Computed values

According to r2SCAN, monoclinic AlGa₃NPAs₂ (Cm) has a calculated bandgap energy of 0.76 eV. At the SCAN level, rhombohedral MgCd₃Te₃Se (R3m) shows a calculated bandgap energy of 1.35 eV. According to HISS+SOC, the rhombohedral KIrS₂(112̄0) surface (R3m) (t_film = 16.6 Å) has a calculated bandgap energy of 1.83 eV. According to PBEsol, a thin (101̄0)-oriented layer of Zr₆Ga₂Al (≈13-Å-thick layer with the outermost Ga substituted by Si, indices in the ordered crystal's lattice basis) has a calculated bandgap energy of 0.00 eV. According to evGW0@r²SCAN, hexagonal BP (P6₃/mmc) has a calculated bandgap energy of 1.19 eV. Measurements on BP (adamantine, F-43m) find a band gap of 2.0 eV (300 K). According to PBEsol+DMFT, the cubic Mn₃Co(1 1 0) surface (Fm3̄m) (t_film = 6.0 Å) has a calculated bandgap energy of 0.00 eV. According to HSE06, a free-standing 2D crystal of hexagonal GeS (P6₃mc) (3-layer) has a calculated bandgap energy of 0.58 eV. In the lab, GeS (Pnma) shows a band gap of 1.6 eV (nanostructure, 60 layers, absorption edge). At the HSE06 level, the orthorhombic MgScZn₃(0 0 1) surface (Cmcm) (t_film = 8.7 Å) shows a calculated bandgap energy of 0.00 eV. At the r2SCAN level, the (010) surface of HfPdSb (Pnma) (10.9 Å film) shows a calculated bandgap energy of 0.00 eV. At the HSE06 level, the hexagonal Mn₂Ge(101̄0) surface (P6₃/mmc) (t_film = 7.1 Å) shows a calculated bandgap energy of 0.00 eV. According to mTASK, the monoclinic Pb₂HgS₃(1 0 0) surface (C2/m) (t_film = 12.0 Å) has a calculated bandgap energy of 2.04 eV. At the HSE12s level, orthorhombic CaCuO₂ (Cmcm) shows a calculated bandgap energy of 0.00 eV. Experimentally, CaCuO2 (P4/mmm) has a band gap of 1.5 eV. At the HSE06 level, a (100) film of Co2N (about 8 Å thick) shows a calculated bandgap energy of 0.00 eV. According to r²SCAN+rVV10, the tetragonal FeAuZn(1 0 1) surface (P4/nmm) (t_film = 11.3 Å) has a calculated bandgap energy of 0.00 eV. At the LDA level, rhombohedral Ta₂Nb₅ (R3̄m) shows a calculated bandgap energy of 0.00 eV. According to HISS, Co2NiB (I-4) has a calculated bandgap energy of 0.00 eV. According to HSE06, the monoclinic Ti₆Ni₂N(1 0 0) surface (C2/m) (t_film = 15.1 Å) has a calculated bandgap energy of 0.00 eV. At the PBEsol level, BaAg5Zn2 (Immm) shows a calculated bandgap energy of 0.00 eV. According to PBEsol, the tetragonal ScAsS(1 0 0) surface (P4/nmm) (t_film = 5.5 Å) has a calculated bandgap energy of 0.00 eV. At the HSE06 level, the cubic Cs₂ZrCl₆(1 1 0) surface (Fm3̄m) (t_film = 14.6 Å) shows a calculated bandgap energy of 5.05 eV. Experiment gives Cs2ZrCl6 (Fm-3m) an optical gap of 4.77 eV (nanostructure, UV-visible absorption onset). At the HSE06 level, monoclinic Y₄GeBiTe₂ (P2/m) shows a calculated bandgap energy of 0.00 eV. At the TASK level, the monoclinic K₂HgCl₄(0 1 0) surface (C2/m) (t_film = 6.2 Å) shows a calculated bandgap energy of 3.02 eV. At the LDA level, rhombohedral MgAgCl₃ (R3̄) shows a calculated bandgap energy of 2.67 eV. According to HSE03, tetragonal Sc₂Ge (P4/nmm) has a calculated bandgap energy of 0.00 eV. According to PBEsol, the tetragonal ThAsS(1 0 1) surface (P4/nmm) (t_film = 3.6 Å) has a calculated bandgap energy of 0.00 eV. According to HISS, a sheet of VSnS4 (C2/m) (2 layers) (remark: doubtful: the cells may be in different spin or electronic states, so their differences needn't come from the stated change) has a calculated bandgap energy of 0.73 eV. According to TPSS, tetragonal Sc₂VAsO₈ (I4̄m2) has a calculated bandgap energy of 3.18 eV. At the HISS level, triclinic Y₆CoBr₁₀ (P1̄) shows a calculated bandgap energy of 0.82 eV. At the HISS level, monoclinic ordered SiSe₀.₅S₀.₅ (C2) shows a calculated bandgap energy of 1.04 eV. At the PBEsol level, monoclinic Ag₄Hg₂Sn₂SeS₃Te₄ (Cm) shows a calculated bandgap energy of 0.00 eV. According to vdW-DF-C09, the (100) surface of MgAg8In2 (C2/m) (14.3 Å film) has a calculated bandgap energy of 0.00 eV. At the HISS level, the hexagonal Au₂CuSn₃(112̄0) surface (P6₃22) (t_film = 3.7 Å) shows a calculated bandgap energy of 0.00 eV.